Computed values

CoNi (space group R-3m) by CHGNet 0.3.0 (machine-learned potential) (remark: without LO-TO splitting) → highest zone-center phonon frequency 249 cm-1
Y$_2$GeS (space group No. 166) by LDA (remark: without LO-TO splitting) → highest zone-center phonon frequency 269 cm-1
intermetallic ScRhAu$_2$ (space group No. 123) by HSE (remark: without LO-TO splitting) → highest zone-center phonon frequency 222 cm-1
barium calcium bismuth oxide (Ba$_3$Ca$_2$Bi$_2$O$_2$) (space group No. 115) by HSE12s (remark: without LO-TO splitting) → highest zone-center phonon frequency 379 cm-1
In4AlP3Sb2 (space group Imm2) by SevenNet-0 (machine-learned potential) (remark: without LO-TO splitting) → highest zone-center phonon frequency 336 cm-1
intermetallic ZrAgAl (space group No. 187), uniaxial strain ε = -0.75% along [0001] by MACE-MPA-0 (machine-learned potential) (remark: without LO-TO splitting) → highest zone-center phonon frequency 285 cm-1
barium lanthanum ruthenium germanide (BaLaRu$_2$Ge$_2$) (space group No. 99) by GGA-PBEsol (remark: without LO-TO splitting) → highest zone-center phonon frequency 260 cm-1
vanadium lead oxide (VPbO$_2$) (space group No. 166) by SevenNet-l3i5 (machine-learned potential) (remark: without LO-TO splitting) → highest zone-center phonon frequency 475 cm-1
hcp metallic silver (space group No. 194) by GGA-PBEsol (remark: without LO-TO splitting) → highest zone-center phonon frequency 178 cm-1
CaAl2Se4 (space group I-4) by GGA-PBEsol (remark: without LO-TO splitting) → highest zone-center phonon frequency 384 cm-1
CdZn$_3$Se$_3$Te (space group No. 156) by Stillinger-Weber (force field) (remark: without LO-TO splitting) → highest zone-center phonon frequency 323 cm-1
SrAg2SnGe (space group Imm2) by r²SCAN (remark: without LO-TO splitting) → highest zone-center phonon frequency 208 cm-1
intermetallic TiCuAl$_6$ (space group No. 225) by PET-OMAD-S (machine-learned potential) (remark: without LO-TO splitting) → highest zone-center phonon frequency 368 cm-1
yttrium bismuth oxide (Y$_6$BiO$_{12}$) (space group No. 148), [0001] axis strained by -2.4%, remaining dimensions unchanged by GGA-PBEsol (remark: without LO-TO splitting) → highest zone-center phonon frequency 642 cm-1
HfNbCN (space group No. 109) by HSE (remark: without LO-TO splitting) → highest zone-center phonon frequency 660 cm-1
intermetallic MgGa$_5$ (space group No. 189) by SevenNet-0 (machine-learned potential) (remark: without LO-TO splitting) → highest zone-center phonon frequency 173 cm-1
MgY2Ag (space group Fm-3m) by PET-OMAD-S (machine-learned potential) (remark: without LO-TO splitting) → highest zone-center phonon frequency 229 cm-1
SrRu2O6 (space group P-31m), +1.6% biaxial strain in the (10-10) plane by GAM (remark: without LO-TO splitting) → highest zone-center phonon frequency 609 cm-1; vs measured: unstrained SrRu2O6 (layered hexagonal, Ru honeycomb, P-31m): highest zone-centre phonon 632.5 cm⁻¹ (powder, 300 K, polarized Raman)
SrCaTi$_2$SnO$_8$ (space group No. 8) by GGA-PBEsol (remark: without LO-TO splitting) → highest zone-center phonon frequency 669 cm-1
B$_2$NP (space group No. 115) by PET-OMat-S (machine-learned potential) (remark: without LO-TO splitting) → highest zone-center phonon frequency 901 cm-1
intermetallic Ca$_4$AuCu (space group No. 97), biaxially strained by -1% in the (001) plane by GGA-PBEsol (remark: without LO-TO splitting) → highest zone-center phonon frequency 199 cm-1
intermetallic HfTiPd$_2$W$_2$ (space group No. 44), [010] axis strained by +2.25%, remaining dimensions unchanged by GGA-PBEsol (remark: without LO-TO splitting) → highest zone-center phonon frequency 278 cm-1
TiMoSi (space group Ima2) by GGA-PBEsol (remark: without LO-TO splitting) → highest zone-center phonon frequency 472 cm-1
cesium actinium sulfide (CsAcS$_2$) (space group No. 194) by GGA-PBEsol (remark: without LO-TO splitting) → highest zone-center phonon frequency 244 cm-1
yttrium gallium aluminum arsenide (YGa$_2$AlAs$_4$) (space group No. 121) by GGA-PBEsol (remark: without LO-TO splitting) → highest zone-center phonon frequency 332 cm-1
RbCd$_4$P$_2$Bi (space group No. 166) by MACE-MPA-0 (machine-learned potential) (remark: without LO-TO splitting) → highest zone-center phonon frequency 237 cm-1
BaLaMg2 (space group P4/mmm) by MACE-MPA-0 (machine-learned potential) (remark: without LO-TO splitting) → highest zone-center phonon frequency 183 cm-1
C49 titanium disilicide (space group No. 63) by HSE (remark: without LO-TO splitting) → highest zone-center phonon frequency 476 cm-1
W2IrCo (space group P4/mmm) by LDA (remark: without LO-TO splitting) → highest zone-center phonon frequency 263 cm-1
PdCoO$_2$ delafossite, biaxially strained by -1.6% in the (10$\bar{1}$0) plane by PET-OMat-S (machine-learned potential) (remark: without LO-TO splitting) → highest zone-center phonon frequency 713 cm-1; vs measured: unstrained PdCoO2 (delafossite, R-3m): highest zone-centre phonon 730 cm⁻¹ (single crystal)
La2Rh3Ge (space group R-3m) by GGA-PBEsol (remark: without LO-TO splitting) → highest zone-center phonon frequency 260 cm-1
intermetallic Hf$_4$Fe (space group No. 87), at p = 6 GPa by SevenNet-0 (machine-learned potential) (remark: without LO-TO splitting) → highest zone-center phonon frequency 158 cm-1